According to Tersoff (force field), GeSi5 (space group I-4m2) (at 1 GPa) (remark: without LO-TO splitting) has a highest zone-center phonon frequency of 533 cm⁻¹.

According to PET-OMat-S (machine-learned potential), MnFeCoGe (space group F-43m) has a formation energy of -0.20 eV per atom.

At the DFT (r2SCAN) level, WCa2TeO8 (space group I-4, tetragonal) shows a density of 5.483 g/cm³, a mean distance to the nearest neighbour of 1.920 Å, a lattice constant a of 5.263 Å, a lattice constant c of 11.36 Å and a mean distance from the Ca site to its 8 nearest neighbours of 2.451 Å.

At the DFT (r2SCAN) level, Al4Zr8CN3 (space group P-3m1, trigonal) shows a density of states within about 0.4 eV of the Fermi level of 0.360 states/eV per atom.

According to PET-OMat-S (machine-learned potential), ilmenite SnMgO3 has a volume of 11.7 Å³ per atom.

At the DFT (PBE) level, CoTi (space group Pm-3m) shows a spin polarisation near the Fermi level of 29.80 %.

According to DFT-LDA, B1 HfN has a volume of 11.1 Å³ per atom. In the lab, it shows a volume of 11.53 Å³/atom (diffraction).

At the DFT (PBEsol) level, Nb5TaZrN7 (space group Cm, monoclinic) shows a formation energy of -1.32 eV per atom.

At the GW (G0W0@PBE) level, ZnCdMgO3 (space group Imm2, orthorhombic) shows a calculated band gap of 1.70 eV.

At the DFT (PBEsol) level, BiTl2SbS4 (space group C2/m, monoclinic) (remark: without LO-TO splitting) shows a highest zone-center phonon frequency of 239 cm⁻¹.

According to DFT (r2SCAN), LaCuCoGe2 (space group I-4m2) has a density of states within about 0.2 eV of the Fermi level of 0.396 states/eV per atom, a spin polarisation near the Fermi level of -21.16 % and a largest spin moment on one atom of 1.602 μB.

At the PET-OMat-S (machine-learned potential) level, NiPdSi2 (space group P21) (+1.5% biaxial strain in the (100) plane) shows a volume of 13.2 Å³ per atom.